- Al₂AsSb (C222, no. 21), -4.5% uniaxial strain along [100]: DFT (PBEsol) cell length a 5.663 angstrom, cell parameter along the b axis 18.00 angstrom, c-axis lattice parameter 6.017 angstrom, crystal density 4.070 g/cm³, mean nearest-neighbour (NN) spacing 2.510 angstrom, distance from antimony to the closest atom in its first coordination shell 2.631 angstrom
- Mg₃ZnSe₄ (Pm3̄m, no. 221): DFT (PBE) cell length a 5.474 angstrom, crystal density 4.597 g/cm³, mean nearest-neighbour (NN) spacing 2.737 angstrom
- Li₂CuAlAs₂ (R3m, no. 160), at 10 GPa: DFT (PBEsol) cell length a 3.960 angstrom, c-axis lattice parameter 19.46 angstrom, crystal density 4.792 g/cm³, mean nearest-neighbour (NN) spacing 2.354 angstrom
- 15R-silicon carbide: DFT (PBEsol) cell length a 3.080 angstrom, c-axis lattice parameter 37.79 angstrom, crystal density 3.216 g/cm³, mean nearest-neighbour (NN) spacing 1.886 angstrom; vs measured: a = 3.073, c = 37.7 Å (15R1 (cchch stacking), hexagonal axes), density 3.21 g/cm³ (15R)
- MnCo₃PbGa₃ (R3, no. 146), +1% biaxial strain in the (0001) plane: DFT (PBEsol) cell length a 6.825 angstrom, c-axis lattice parameter 8.306 angstrom, crystal density 9.635 g/cm³, mean nearest-neighbour (NN) spacing 2.443 angstrom, distance from lead to the closest atom in its first coordination shell 2.595 angstrom, longest Pb bond length in the first coordination shell 3.142 angstrom
- HfPtSe₄ (P2/m, no. 10), +1.2% biaxial strain in the (100) plane: PBE+D3(BJ) cell length a 5.829 angstrom, cell parameter along the b axis 3.786 angstrom, c-axis lattice parameter 6.173 angstrom, crystal density 8.412 g/cm³, mean nearest-neighbour (NN) spacing 2.579 angstrom, distance from selenium to the closest atom in its first coordination shell 2.551 angstrom
- CsPbBr2I (Amm2), -1.5% uniaxial strain along [100]: DFT (PBEsol) cell length a 5.989 angstrom, cell parameter along the b axis 11.75 angstrom, c-axis lattice parameter 12.29 angstrom, crystal density 4.815 g/cm³, mean nearest-neighbour (NN) spacing 3.129 angstrom, distance from iodine to the closest atom in its first coordination shell 3.048 angstrom
- Gd2BiO2 (I4/mmm): DFT (PBEsol) cell length a 3.873 angstrom, c-axis lattice parameter 13.48 angstrom, crystal density 9.122 g/cm³, mean nearest-neighbour (NN) spacing 2.503 angstrom; vs measured: a = 3.918 Å (powder)
- geikielite (magnesium titanate) (R3̄, no. 148): DFT (PBE) cell length a 5.100 angstrom, c-axis lattice parameter 14.03 angstrom, crystal density 3.788 g/cm³, mean nearest-neighbour (NN) spacing 1.915 angstrom; vs measured: a = 5.054, c = 13.898 Å (geikielite, ilmenite type, 299 K, X-ray diffraction), density 3.91 g/cm³ (298 K)
- TiPdZn2 (P4/mmm): DFT (PBEsol) cell length a 2.995 angstrom, c-axis lattice parameter 6.418 angstrom, crystal density 8.223 g/cm³, mean nearest-neighbour (NN) spacing 2.626 angstrom, distance from palladium to the closest atom in its first coordination shell 2.593 angstrom, longest Pd bond length in the first coordination shell 2.593 angstrom
- KTaS₃ (R3m, no. 160): r2SCAN meta-GGA cell length a 6.872 angstrom, c-axis lattice parameter 8.599 angstrom, crystal density 4.480 g/cm³, mean nearest-neighbour (NN) spacing 2.503 angstrom, distance from sulfur to the closest atom in its first coordination shell 2.277 angstrom, longest S bond length in the first coordination shell 2.669 angstrom
- Sc6InAlN8 (Pmmm), -1.5% uniaxial strain along [100]: DFT (PBE) cell length a 3.135 angstrom, cell parameter along the b axis 6.347 angstrom, c-axis lattice parameter 9.084 angstrom, crystal density 4.810 g/cm³, mean nearest-neighbour (NN) spacing 2.191 angstrom, distance from aluminum to the closest atom in its first coordination shell 2.156 angstrom
- TaRuIrCo (Pmmm), -1.6% uniaxial strain along [100]: r2SCAN meta-GGA cell length a 3.708 angstrom, cell parameter along the b axis 3.828 angstrom, c-axis lattice parameter 3.877 angstrom, crystal density 16.09 g/cm³, mean nearest-neighbour (NN) spacing 2.665 angstrom, distance from ruthenium to the closest atom in its first coordination shell 2.665 angstrom
- europium digermanide (P6/mmm, no. 191): DFT-LDA cell length a 4.281 angstrom, c-axis lattice parameter 4.024 angstrom, crystal density 7.728 g/cm³, mean nearest-neighbour (NN) spacing 2.710 angstrom, distance from europium to the closest atom in its first coordination shell 3.187 angstrom, longest Eu bond length in the first coordination shell 3.187 angstrom; vs measured: EuGe2 (hexagonal, EuGe2 type, P-3m1): density 6.67 g/cm³ (pycnometry)
- Si₄Ge₃Sn (P3m1, no. 156): DFT (PBEsol) cell length a 3.992 angstrom, c-axis lattice parameter 13.17 angstrom, crystal density 4.101 g/cm³, mean nearest-neighbour (NN) spacing 2.423 angstrom
- Ba2PbTiO6 (Pmm2): r2SCAN meta-GGA cell length a 4.154 angstrom, cell parameter along the b axis 8.220 angstrom, c-axis lattice parameter 4.241 angstrom, crystal density 7.175 g/cm³, mean nearest-neighbour (NN) spacing 2.152 angstrom, distance from lead to the closest atom in its first coordination shell 2.077 angstrom